Calculated properties

At the r²SCAN level, MgCdGeSiO6 [R3] (under biaxial strain of +1.5% in the (0001) plane) shows a lattice constant a of 5.023 Å, a lattice constant c of 14.09 Å, a density of 5.395 g/cm³, a mean distance to the nearest neighbour of 1.886 Å, a shortest distance from Mg to its first shell of neighbours of 2.060 Å and a longest distance from Mg to its first shell of neighbours of 2.224 Å.

According to GGA-PBEsol, Ir4Ni2Ge3 [Amm2] has a volume of 13.4 Å³/atom.

At the PBEsol+D3 level, In4Se3S [P-3m1] (P-3m1 ordering, 17% unlike pairs) shows a hole mass (harmonic mean over directions) of 0.143 m_e.

At the r²SCAN+SOC level, LiGaMo2O8 [P-1] (under biaxial strain of -2.4% in the (010) plane) shows a hole mass (harmonic mean over directions) of 5.322 m_e.

At the r²SCAN level, ScInAlN3 [P3m1] (P3m1 ordering, 25% unlike pairs) shows an energy of formation of -1.07 eV/atom.

At the DFT-LDA level, Zn7S4Se3 [R3m] (R3m ordering, 29% unlike pairs) shows a calculated band gap of 1.36 eV.

According to PET-MAD-S 1.6 (machine-learned potential), Na4AsF [R-3m] has an energy of formation of -1.18 eV/atom.

Measurements on WSe2 (2H, P63/mmc) find a C33 of 52.1 GPa (few layers, 300 K, Raman spectroscopy with linear chain analysis). Measurements on WSe2 (P63/mmc) find a Young's modulus of 258.6 GPa (monolayer). At the PET-MAD-S 1.6+D3(BJ) (machine-learned potential) level, 2H-WSe2 [P6_3/mmc] shows a shear modulus (Hill average) of 24.11 GPa, a Young's modulus (Hill average) of 60.50 GPa, an elastic constant C11 of 186.3 GPa, an elastic constant C12 of 39.20 GPa, an elastic constant C13 of 4.34 GPa and an elastic constant C33 of 32.31 GPa.

At the GGA-PBE level, TaWCo6 [P4/mmm] (-2.4% uniaxial strain along [110]) shows a mean transverse strain of 0.607 %.

According to r²SCAN+rVV10, Cd2GeSiN4 [P2_1] has a hole mass (harmonic mean over directions) of 1.121 m_e.

At the GGA-PBEsol level, orthorhombic MgGeN2 (uniaxial [001] strain of +0.75%) shows a longest distance from Ge to its first shell of neighbours of 1.876 Å and a mean transverse strain of -0.167 %.

At the GGA-PBE level, Hf2W2AlC3 [P-3m1] (biaxially strained by +3% in the (0001) plane, cell otherwise fixed) shows a density of states within about 0.4 eV of the Fermi level of 0.346 states/eV per atom, an energy relative to the unstrained cell of 35.49 meV/atom and a mean in-plane stress, positive in tension of 13.25 GPa.

According to GGA-PBEsol, Hf2Ti5IrSi8 [Pm] has an energy of formation of -0.77 eV/atom.

According to GGA-PBEsol, KH2PO3S [Cm] (under biaxial strain of +1% in the (010) plane) has a lowest optical phonon at the zone centre (negative if imaginary) of 78.89 cm⁻¹, a mean electronic relative permittivity of 2.772 and a long-wavelength refractive index (mean over directions) of 1.665.

According to DFT-LDA, Ni2Co3Al5 [P-6m2] has a net moment of 0.54 μB/atom.

When unstrained SrTiO3 (Pm-3m) is measured, the volume is 11.85 Å³/atom (diffraction). According to GGA-PBEsol, cubic SrTiO3 [Pm-3m] (+1.6% uniaxial strain along [111]) has a volume of 11.9 Å³/atom.

According to PBEsol+U, K2LiVS4 [Fddd] (under biaxial strain of -2% in the (001) plane) has a mean electron mass of 1.81 m_e.

According to GGA-PBEsol, Pt2GeSi [Pmn2_1] (biaxially strained by +2% in the (010) plane, cell otherwise fixed) has a mean distance to the nearest neighbour of 2.463 Å, a shortest distance from Pt to its first shell of neighbours of 2.425 Å and a longest distance from Pt to its first shell of neighbours of 3.053 Å.

In the lab, Sr2NiTeO6 (C2/m) shows a volume of 12.34 Å³/atom (diffraction). According to r²SCAN, Sr2NiTeO6 [I4/m] (remark: not the ground state) has a volume of 12.4 Å³/atom.

At the GGA-PBEsol level, LaNiGa2 [Cmmm] (at 12 GPa) shows a density of states within about 0.2 eV of the Fermi level of 0.691 states/eV per atom.

In the lab, SrTe (Fm-3m) shows a bulk modulus of 40 GPa (powder, high-pressure X-ray diffraction). According to SevenNet-l3i5+D3(BJ) (machine-learned potential), NaCl-type SrTe has a bulk modulus of 37 GPa.

According to rSCAN, LaLi2 [P6/mmm] has an energy of formation of 0.10 eV/atom.

At the GGA-PBE level, an ultrathin sheet of SnCdSe2 (uniaxial strain of +3% parallel to the shortest primitive vector, no Poisson relaxation) (remark: doubtful) shows an ionization energy of 5.49 eV.

At the GGA-PBE level, RuIr [P4/mmm] shows a volume of 14.1 Å³/atom.

At the r²SCAN level, Hf4CN3 [C2/m] (C2/m ordering, 38% unlike pairs) shows a volume of 11.7 Å³/atom.

According to PBE+D3(BJ), Ca2O [R-3m] has a density of states within about 0.2 eV of the Fermi level of 0.392 states/eV per atom and a mean Fermi velocity of 2.281 10⁵ m/s.

At the PET-OMat-S (machine-learned potential) level, Rb3NaMg4F12 [Im-3m] (under biaxial strain of +0.75% in the (111) plane) shows a volume of 13.8 Å³/atom.

Measurements on unstrained SrF2 (Fm-3m) find a density of 4.24 g/cm³ (theoretical full density). At the GGA-PBEsol level, strontiofluorite (SrF2) (under biaxial strain of -0.8% in the (110) plane) shows a density of 4.389 g/cm³, a mean distance to the nearest neighbour of 2.482 Å, a shortest distance from F to its first shell of neighbours of 2.482 Å, a longest distance from F to its first shell of neighbours of 2.498 Å and a strain normal to the (110) plane of 0.699 %.

At the GGA-PBEsol level, Al4HfZrC5 [R3m] (under biaxial strain of -1% in the (0001) plane) shows a strain normal to the (0001) plane of 0.449 %.

In experiments on unstrained Bi (R-3m), the volume is 35.39 Å³/atom (diffraction). According to PET-OMat-S (machine-learned potential), Bi-IV (under biaxial strain of +0.5% in the (001) plane) has a volume of 32.5 Å³/atom.

According to RPBE, TaTiSi2 [Cmmm] (-3% biaxial strain in the (001) plane) has a density of states within about 0.2 eV of the Fermi level of 0.534 states/eV per atom, an energy relative to the unstrained cell of 16.82 meV/atom and a mean in-plane stress, positive in tension of -5.876 GPa.

At the PBE+D3(BJ) level, InAlSe2 [Cm] (uniaxial [100] strain of -2%) shows a hole mass (harmonic mean over directions) of 0.362 m_e, an energy relative to the unstrained cell of 1.860 meV/atom and a uniaxial stress, positive in tension of -1.167 GPa.